First-principles data

TiSnS4, sheet by WC -> work function Φ 6.30 eV
Ga6PN5 (P31m), +1% biaxial strain in the (0001) plane by HSE06@PBE -> calculated lowest direct bandgap 2.377 eV
As3 Ga4 P1 (R3m), uniaxially strained by -4.5% along [0001], zero transverse strain by PBE -> calculated E_gap 0.44 eV [experimental value: As3 Ga4 P1 (alloy, F-43m): band gap 1.72 eV (film, photoluminescence)]
Co1 Ge2 Ni3 Si2 (Pm) by rev-vdW-DF2 -> DOS near EF (about ±0.2 eV) 0.279 states/eV per atom
Pa3 Sb4 (I4̄3d), uniaxial strain ε = +0.5% along [110] by PBEsol -> DOS near EF (about ±0.4 eV) 2.156 states/eV per atom, E(ε) − E(0) 0.266 meV/atom, uniaxial stress (tension positive) 0.587 GPa
Cd1 Pb3 Te4 (Pm3̄m), +2.4% biaxial strain in (001), no Poisson relaxation by r²SCAN (remark: doubtful: the k-mesh, or the interpolation on it, may be too coarse) -> DOS near EF (about ±0.2 eV) 0.070 states/eV per atom
cubic HfO₂ (Fm3̄m) by RPBE (remark: doubtful: it includes the strain energy of another functional's geometry) -> E − E(Pca21) 65.75 meV/atom
In1 N2 Sc1 (P3̄m1), uniaxial strain ε = -2.4% along [0001] by PET-MAD-S 1.6 (machine-learned potential) -> E(ε) − E(0) 7.470 meV/atom, uniaxial stress (tension positive) -8.428 GPa
Mg14AlGa (Amm2) by PET-OMat-S (machine-learned potential) -> formation energy -0.01 eV atom⁻¹
SnZnSSe (R3m) by vdW-DF-cx -> atomic volume 27.9 A^3/atom
Li1 Na1 Ni2 O4 (P2/m) by MACE-MPA-0 (machine-learned potential) -> lowest optical-branch frequency at the BZ center (negative for an imaginary mode) 165.6 cm-1
Ge2 Ir1 Ni3 Si2 (Pm), +3% biaxial strain in (001), no Poisson relaxation by MACE-MPA-0 (machine-learned potential) -> E(ε) − E(0) 25.02 meV/atom, half-trace of the in-plane stress tensor (compression negative) 9.052 GPa
Sn3Ge (P-4m2) by PW91 (remark: without LO-TO splitting) -> ω_max(Γ) 197 cm-1
α-Ti₃Au (Pm3̄m) by PBE -> bulk modulus B 134 GPa
NbWS3Se (P3m1), +2.4% biaxial strain in the (0001) plane, other dimensions held by PBE+D3(BJ) -> E(ε) − E(0) 15.55 meV/atom, half-trace of the in-plane stress tensor (compression negative) 5.548 GPa
Hf1 O8 Zr3 (P4̄m2) by HSE06@PBE -> calculated E_gap 6.17 eV
Cr1 O6 Ru1 Sr2 (I4/m) by PBE+U -> largest local magnetic moment (spin contribution) 2.850 μB
zinc-blende GaAs (F4̄3m), uniaxial strain ε = -1% along [001] by HSE06@PBE -> calculated E_gap 0.76 eV [experimental value: unstrained GaAs (F-43m): band gap 1.42 eV (300 K, bulk)]
WMoS3Te (Imm2), -2.25% biaxial strain in the (010) plane, other dimensions held by PBE+D3(BJ) -> E(ε) − E(0) 16.34 meV/atom, half-trace of the in-plane stress tensor (compression negative) -6.139 GPa
scheelite RbReO₄ by PBE -> a-axis lattice constant 5.997 Å, c-axis lattice parameter 13.49 Å, theoretical density 4.596 g/cm3, mean nearest-neighbor separation 1.950 Å [experimental value: a = 5.815, c = 13.193 Å (H0_4), density 4.99 g/cm³ (H0_4)]
Co4 Mo1 Ti1 (F4̄3m) by PBE -> net spin moment 0.20 Bohr magnetons per atom
Mg2SnSiO6 (R3), -3% uniaxial strain along [0001] by MACE-MPA-0 (machine-learned potential) -> E(ε) − E(0) 7.259 meV/atom, uniaxial stress (tension positive) -7.583 GPa
Mg5 O6 Zn1 (P31m), under biaxial strain of +3% in the (101̄0) plane by PET-MAD-S 1.6 (machine-learned potential) -> atomic volume 12.2 A^3/atom
Fe1 Nb1 O6 Pb2 (P4/mmm), uniaxial strain ε = +2% along [001] by PBE (remark: not the ground state) -> atomic volume 13.2 A^3/atom